At the DFT (PBE) level, nickel indium silicide (Ni6InSi6) (P6/mmm, No. 191) shows a net magnetic moment μ of 0.00 μB per atom.

At the DFT (PBEsol) level, hafnium titanium niobium oxide (HfTi2NbO8) (Imm2, No. 44) shows a formation enthalpy of -3.13 eV per atom.

According to r2SCAN meta-GGA, WO3 (Pm-3m) (+0.8% biaxial strain in the (001) plane) has a lowest ω_opt(Γ) (< 0 if imaginary) of -313.1 cm⁻¹.

At the DFT (PBE) level, GaAlO3 (Cm) (+0.8% biaxial strain in the (001) plane) shows a cell parameter a of 12.28 Å, a unit-cell parameter b of 3.035 Å, a lattice parameter c of 5.771 Å, a calculated density of 4.603 g/cm3, a mean distance to the closest neighbouring atom of 1.847 Å and a minimum first-shell coordination distance d_min of Ga of 1.839 Å.

Measurements on unstrained CdCl2 (R-3m) find a band gap of 6.4 eV (single crystal, near-normal-incidence reflectance). According to TASK, cadmium chloride (CdCl2) (R-3m, No. 166) (+4.5% biaxial strain in the (0001) plane) has a calculated VBM–CBM gap of 5.01 eV.

According to DFT (PBEsol), HfMo2WN2 (P4mm) has a formation enthalpy of -0.77 eV per atom.

Experimentally, unstrained Sr2PdO3 (Immm) has a volume of 15.05 Å³/atom (diffraction). According to r2SCAN meta-GGA, Sr2PdO3 (Immm) (-0.75% biaxial strain in the (100) plane) has a V/N of 15.0 A^3/atom.

According to PET-OMAD-S (machine-learned potential), In4AlSb5 (Imm2) has a bulk modulus K of 41 GPa.

According to r2SCAN meta-GGA, CdHgSe2 (P3m1) (-1% biaxial strain in the (0001) plane) has a cell parameter a of 4.319 Å, a lattice parameter c of 7.180 Å, a calculated density of 6.741 g/cm3, a mean distance to the closest neighbouring atom of 2.657 Å, a minimum first-shell coordination distance d_min of Se of 2.649 Å and a longest Se–X distance (X = first-shell neighbor) of 2.675 Å.

At the r2SCAN meta-GGA level, strontium calcium zirconium oxide (Sr2CaZr2O7) (I4mm, No. 107) (on the lattice of Sr2CaTi2O7) shows an orientationally averaged effective hole mass (harmonic average) of 1.335 m₀.

At the DFT (PBE) level, ordered HfSn0.5Si0.5O4 (Cmm2, No. 35) shows a cell parameter a of 6.615 Å, a unit-cell parameter b of 6.661 Å, a lattice parameter c of 6.219 Å, a calculated density of 7.656 g/cm3, a mean distance to the closest neighbouring atom of 1.931 Å and a minimum first-shell coordination distance d_min of O of 1.830 Å.

At the r2SCAN meta-GGA level, MoIrSiGe (Pmm2, No. 25) shows a D(E) averaged from about 0.4 eV below to about 0.4 eV above EF of 0.506 states/eV per atom.

At the MACE-MPA-0 (machine-learned potential) level, ZrSiN2O (Cc, No. 9) shows a V/N of 15.6 A^3/atom.

At the PET-OMat-S (machine-learned potential) level, intermetallic Ni2Cu3Al3 (P4mm, No. 99) (at 5 GPa) shows a V/N of 12.2 A^3/atom.

At the r2SCAN meta-GGA level, hafnium tungsten nitride (HfWN2) (P3m1, No. 156) shows a D(E) averaged from about 0.2 eV below to about 0.2 eV above EF of 0.233 states/eV per atom and an average electron speed at the Fermi level of 2.278 10⁵ m/s.

According to optB88-vdW, Ni4SiGe3 (Pm) has a D(E) averaged from about 0.2 eV below to about 0.2 eV above EF of 0.291 states/eV per atom.